Calculated properties

## Pr12Re5C15 in P-62m
r²SCAN results
formation energy: -0.37 eV per atom

## Sr2ScRhO6 in Fm-3m, No. 225
r²SCAN results
mean combined spin moment of each Rh atom and the polarization it induces: 1.99 Bohr magnetons

## Sr2PdAg2 in C2/m, No. 12
r²SCAN results
optical dielectric constant (real part, 633 nm): -3.4
dielectric loss factor ε″ at 633 nm wavelength: 12

## MgPt9In2 in P4/mmm, No. 123
r²SCAN results
Mg-site V_zz: -0.08 ×10²¹ V/m²
EFG asymmetry parameter η at the Mg site: 0.00
magnitude of C_Q(Mg): 0.388 MHz
highest ν_NQR(Mg): 0.116 MHz
In-site V_zz: 0.56 ×10²¹ V/m²
EFG asymmetry parameter η at the In site: 0.00

## La2Ni4In3 in Cmce, No. 64
r²SCAN results
interband ε_2 at 0.5 eV: 79
interband ε_2 at 0.75 eV: 45
interband ε_2 at 1 eV: 30
interband ε_2 at 1.25 eV: 24
interband ε_2 at 1.5 eV: 20
interband ε_2 at 2 eV: 17

## Na4YPu3S8 in R-3m, No. 166
r²SCAN results
m_e*: 8.40 m0

## NbCo9Al2 in P4/mmm, No. 123
r²SCAN results
Fermi-level density of states: 0.61 per eV per atom

## RbNp2Br7 in Cmmm, No. 65
r2SCAN+rVV10 results
m_e*: 10.00 m0

## CaMg4Zn in Pmma, No. 51
r²SCAN results
absorption cross section per particle volume (C_abs/V) for a small sphere immersed in water, 400 to 700 nm: 12 μm²/μm³
absorption cross section per particle volume (C_abs/V) for a small sphere immersed in water, 700 to 1350 nm: 2.8 μm²/μm³

## LiN2HO6 in C2/c
r²SCAN results
theoretical smallest valence-to-conduction band separation at the same k-point: 3.67 eV

## ordered Sr0.5Ca0.5PdAl2 in Amm2, No. 38
r²SCAN results
color coordinate L*: 74
CIELAB a*: 9
CIELAB yellow-blue coordinate b*: 0.00
C*: 9

## KInVCl6 in P-31c, No. 163
r2SCAN+U+rVV10 results
mean atomic volume: 27.4 Å³ per atom

## Fe7Sb10O18Br8 in P-1, No. 2
HSE06 results
theoretical E_gap: 2.66 eV

## CaAs in P-62m, No. 189
r2SCAN+rVV10 shifted to the HSE06 gap results
real part of the refractive index at 589 nm with the electric field perpendicular to c: 2.84
n (E ∥ c, λ = 589 nm): 5.12

## Nb4GeC2P in P-6m2
r²SCAN results
Drude plasma frequency: 4.35 eV
RMS Fermi velocity: 5.38 ×10⁵ m/s
ρλ: 14.9 ×10⁻¹⁶ Ω m²
lowest Drude plasma frequency: 4.19 eV
largest principal value of ω_p: 4.64 eV
resistivity–mean free path product along the best axis: 12.6 ×10⁻¹⁶ Ω m²

## Lu2CBr2 in P-3m1
r2SCAN+rVV10 results
electron effective mass for density of states calculations: 1.5 m0
effective DOS N_c (T = 300 K): 4.8e+19 cm^-3
energy separation to the next conduction band: 3.54 eV
hole effective mass: 1.6 m0
hole DOS mass m_dh: 3.2 m0
effective DOS N_v (T = 300 K): 1.4e+20 cm^-3

## Fe10Si in C2/m
r²SCAN results
remark: metallic, and in good metals electrons carry most of the heat
bulk modulus divided by modulus of rigidity: 2.27
speed of longitudinal sound waves: 6.15 km/s
transverse speed of sound: 3.24 km/s
Debye sound velocity v_D: 3.62 km/s
Debye temperature (Θ_D): 477 K
minimal lattice thermal conductivity (k_min): 1.4 W m-1 K-1

## CaMg4Cu in Pmma, No. 51
r²SCAN results
theoretical E_gap: 0.00 eV

## PdCu4Al2 in I4/mmm, No. 139
r²SCAN results
mean atomic volume: 12.6 Å³ per atom

## double perovskite Ca2LuNbO6
r²SCAN results
K_0: 157 GPa

## Y2IrAs in Amm2, No. 38
r²SCAN results
interband ε_2 averaged over 800–2500 nm: 25

## TlPt(SO4)2 in C2/m, No. 12
r²SCAN results
minimum sulfur–oxygen bond distance d_min: 1.45 Å
minimum platinum–oxygen bond distance d_min: 2.03 Å
minimum thallium–oxygen bond distance d_min: 2.96 Å

## Ti2Co2IrPtZn2 in P-4m2, No. 115
r²SCAN results
avg. Bader charge (Ti): 1.51 e
avg. Bader charge (Co): -0.21 e
avg. Bader charge (Ir): -1.62 e
avg. Bader charge (Pt): -1.56 e
avg. Bader charge (Zn): 0.28 e

## LaSbTe in Pnma, No. 62
r2SCAN+rVV10 results
interband ε_2 at 0.5 eV: 44
interband ε_2 at 0.75 eV: 33
interband ε_2 at 1 eV: 29
interband ε_2 at 1.25 eV: 24
interband ε_2 at 1.5 eV: 14
interband ε_2 at 2 eV: 7.0

## orthorhombic bismuth selenide
r2SCAN+rVV10 results
shear modulus: 14.0 GPa
E-modulus: 36.4 GPa
Poisson's ratio σ: 0.30
mass per unit volume: 7.65 g/cc
B: 28.2 GPa
universal elastic anisotropy (A_U): 3.9
experiment: Bi2Se3 (R-3m): Young's modulus = 58.6 GPa (thin film on sapphire, approximate value), density = 7.27 g/cm³ (solid at its melting point); Bi2Se3 (rhombohedral tetradymite, R-3m): bulk modulus = 53 GPa (300 K, high-pressure powder XRD)

## Cs2PtAs in Amm2, No. 38
r2SCAN+rVV10 results
net spin moment: 0.00 μB per atom

## Sc4Ni2RhIn in R-3m, No. 166
r²SCAN results
In-site V_zz: -3.10 ×10²¹ V/m²
EFG asymmetry parameter η at the In site: 0.00
magnitude of C_Q(In): 57.9 MHz
highest ν_NQR(In): 9.65 MHz

## Na3Tl3MnCl8 in R-3m, No. 166
r2SCAN+U+rVV10 results
spacing between the uppermost valence band and the next one of like spin: 0.00 eV

## MgMn5Se6 in C2/m, No. 12
r²SCAN results
largest local spin moment inside an integration sphere: 4.39 Bohr magnetons

## BaCd2Ti2O7 in Imm2, No. 44
r²SCAN results
⟨V_Bader⟩(Ba): 23.1 Å3
⟨V_Bader⟩(Cd): 15.9 Å3
⟨V_Bader⟩(Ti): 7.7 Å3
⟨V_Bader⟩(O): 14.4 Å3

## Ti4NbMn in C2/m
r²SCAN results
mean atomic volume: 15.9 Å³ per atom

## HgNiGe2O6 in C2/c, No. 15
r2SCAN+U results
spacing between the uppermost valence band and the next one of like spin: 0.09 eV